DFT results

When a (100) slab of Rh2KP2 in I4/mmm (3.9 Å film) is calculated with WC, the theoretical band-gap energy is 0.0 eV.

We ran r2SCAN meta-GGA on the (101) surface of Sr5AgZn4 in P4/mmm (11.2 Å film) and found that its theoretical band-gap energy is 0.0 eV.

When ZnSnCdO3 in P2_1/m is calculated with DFT (PBEsol), the theoretical band-gap energy is 0.6 eV.

When AlY6Te2 in P-62m is calculated with r²SCAN+SOC, the theoretical band-gap energy is 0.0 eV.

We ran HISS on Sc2Se3 in P2_1/m and found that its theoretical band-gap energy is 2.2 eV. Measurements on Sc2Se3 (Fddd) find a band gap of 2.13 eV.

We ran vdW-DF-cx on Sn2RbBr5 in I4/mcm and found that its theoretical band-gap energy is 2.2 eV. Experimentally, Sn2RbBr5 (I4/mcm) has an optical gap of 3.2 eV (powder, optical spectroscopy).

When Zn3Si2GeP6 in C2 is calculated with HSE06 hybrid DFT, the theoretical band-gap energy is 1.4 eV.

We ran GAM on a (10-10) slab of Al2GaC in P6_3/mmc (7.9 Å film) and found that its theoretical band-gap energy is 0.0 eV.

When Zr3TiTe8 in R-3m is calculated with HSE06+D3(BJ), the theoretical band-gap energy is 0.0 eV.

We ran WC on a (110) slab of Pd2Pt3 in I4/mmm (7.8 Å film) and found that its theoretical band-gap energy is 0.0 eV.

We ran HSE06 hybrid DFT on a (010)-oriented slab of NbZr3Hf (about 14 Å thick (on the ordered crystal's own axes), with Sc for the outermost Zr) and found that its theoretical band-gap energy is 0.0 eV.

When a (100)-oriented slab of Nb2CuO6 (about 11 Å thick (on the ordered crystal's own axes), with S for the outermost O) is calculated with HSE06 hybrid DFT (remark: doubtful), the theoretical band-gap energy is 1.6 eV.